Computed values

Formula & Symmetry & System & Theory & Remark & Mean atomic volume [A^3/atom] & experimental value \\
\hline
rhombohedral Cd3 Mg2 Se3 Te2 & R3m & -2.4% uniaxial strain along [0001] & r²SCAN & - & 30.1 & - \\
orthorhombic Cd3 Pb1 Te4 & Pmm2 & - & DFT-LDA & - & 35.3 & - \\
rhombohedral O3 Si1 Zn1 & R3c & - & MS-PBEl & doubtful: the cell isn't fully relaxed & 8.6 & O3 Si1 Zn1 (C2/c): volume = 11.05 Å³/atom (diffraction) \\
SrNiGe3 & Fmm2 & - & MACE-MPA-0 (machine-learned potential) & - & 19.7 & - \\
cubic Cu1 Ti3 & Pm$\bar{3}$n & - & EAM (force field) & - & 16.5 & Cu1 Ti3 (P4/mmm): volume = 15.53 Å³/atom (diffraction) \\
cubic Ag1 At1 & F$\bar{4}$3m & - & HISS & - & 39.0 & - \\
rhombohedral In5 N3 Sb2 & R$\bar{3}$m & - & HSE & - & 18.4 & - \\
trigonal Al1 In1 Mo2 O8 & P$\bar{3}$m1 & - & SCAN & - & 15.9 & - \\
Co4N & Pm-3m & +3% biaxial strain in the (111) plane & AM05 & - & 10.1 & - \\
wolframite-type MgWO4 & P2/c & - & DFT-LDA & - & 10.7 & volume = 10.98 Å³/atom (diffraction) \\
rhombohedral ordered Ge$_{0.5}$Si$_{0.5}$C & R3m & -0.5% uniaxial strain along [0001] & SOGGA11 & - & 11.4 & - \\
Y4Zr2CN5 & C2/m & - & HSE & - & 13.8 & - \\
NiAs-type MgS & P63/mmc & - & DFT-LDA & - & 17.0 & MgS (Fm-3m): volume = 17.61 Å³/atom (diffraction) \\
rhombohedral Cd3 Mg1 S3 Te1 & R3m & - & PET-OMAD-S (machine-learned potential) & - & 26.4 & - \\
monoclinic Bi1 Ge2 Sb1 Se5 & Cm & +0.5% uniaxial strain along [100] & GGA-PBEsol & - & 25.9 & - \\
orthorhombic Co3 La1 Pd2 & Cmmm & -2% uniaxial strain along [010] & MACE-MPA-0 (machine-learned potential) & - & 16.6 & - \\